## Al2PAs in R3m
PBEsol on HSE06 bands with spin–orbit coupling results
electron mobility at 300 K (mean over directions): 488.1 cm²/(V s)
electron mobility at 300 K (in the basal plane): 491.5 cm²/(V s)
electron mobility at 300 K (along c): 481.2 cm²/(V s)
electron mobility at 300 K (in the strained plane, on average): 491.5 cm²/(V s)
electron mobility at 300 K (normal to the strained plane): 481.2 cm²/(V s)

## ordered Mg0.5Zn0.5S0.75Te0.25 in Amm2, external pressure of 4 GPa
r²SCAN results
lattice constant a: 3.931 Å
lattice constant b: 7.973 Å
lattice constant c: 11.24 Å
density: 3.800 g/cm³
mean distance to the nearest neighbour: 2.380 Å

## Al4Pb in I4/m
GGA-PBEsol results
computed band gap: 0.00 eV

## Zn2GeSiP4 in I-4
LDA results
mean electron effective mass: 0.56 m_e

## AlCLu3 in Pm-3m, fixed Y3AlC cell
r²SCAN results
lowest optical phonon at the zone centre (negative if imaginary): 81.73 cm⁻¹

## C15 Cr2Nb, -1.6% uniaxial strain parallel to [001]
HISS+SOC results
volume: 13.5 Å³/atom
expt.: unstrained Cr2Nb (Fd-3m): volume 14.13 Å³/atom (diffraction)

## BaGaOP in P3m1
PBEsol+D3(BJ) results
remark: doubtful
hole mass (harmonic mean over directions): 0.242 m_e

## Sn2GePb5 in Pm, +1.5% biaxial strain in the (001) plane
GGA-PBEsol results
longest distance from Sn to its first shell of neighbours: 2.978 Å
strain normal to the (001) plane: -1.110 %